Pt2Ru3 (I4/mmm), +1.6% biaxial strain in the (001) plane; DFT (PBE); mean atomic volume: 15 Å^3/atom
LiMo3S6 (P-3m1), at 4.5 GPa; PBE+D3(BJ); mean atomic volume: 15 Å^3/atom
HfZrN2 (P3m1), at 3 GPa; DFT (PBEsol); mean atomic volume: 11 Å^3/atom
monoclinic Mg2Cd2CaZnSe6 (Cm, no. 8); r2SCAN+D3(BJ)-ATM; mean atomic volume: 28 Å^3/atom
orthorhombic SiO2 (silica) (Ima2, no. 46); rigid-ion Morse (force field) (remark: doubtful); mean atomic volume: 19 Å^3/atom [observed: SiO2 (P3221): volume 12.56 Å³/atom (diffraction)]
rhombohedral ordered Ga0.5Al0.5As0.5Sb0.5 (R3m, no. 160), at 3 GPa; PET-MAD-S 1.6 (machine-learned potential); mean atomic volume: 25 Å^3/atom
tetragonal MnAu2 (I4/mmm, no. 139); DFT (PBEsol); mean atomic volume: 16 Å^3/atom
rhombohedral Si5CGe4 (R3m, no. 160); GFN1-xTB (tight binding); mean atomic volume: 21 Å^3/atom
orthorhombic Al3PAsSb (Imm2, no. 44); DFT (PBEsol); mean atomic volume: 24 Å^3/atom
hexagonal W3ReS8 (P-6m2, no. 187), at 4.5 GPa; rVV10; mean atomic volume: 17 Å^3/atom
orthorhombic In2AlP2Sb (Imm2, no. 44), -0.75% biaxial strain in the (100) plane; DFT (PBEsol); mean atomic volume: 26 Å^3/atom
tetragonal Fe2Pt3Co3 (P4mm, no. 99), +2.4% biaxial strain in the (001) plane; EAM (force field); mean atomic volume: 12 Å^3/atom
tetragonal KCuPbN2 (P-4m2, no. 115); PET-MAD-S 1.6 (machine-learned potential); mean atomic volume: 19 Å^3/atom
SnSiO4 (P21), +0.8% biaxial strain in the (100) plane; MACE-MPA-0 (machine-learned potential); mean atomic volume: 19 Å^3/atom
fcc iridium (Fm-3m, no. 225); optB88-vdW; mean atomic volume: 15 Å^3/atom [observed: volume 14.15 Å³/atom (diffraction)]
orthorhombic CoNi3Si8 (Cmmm, no. 65); DFT (PBE); mean atomic volume: 13 Å^3/atom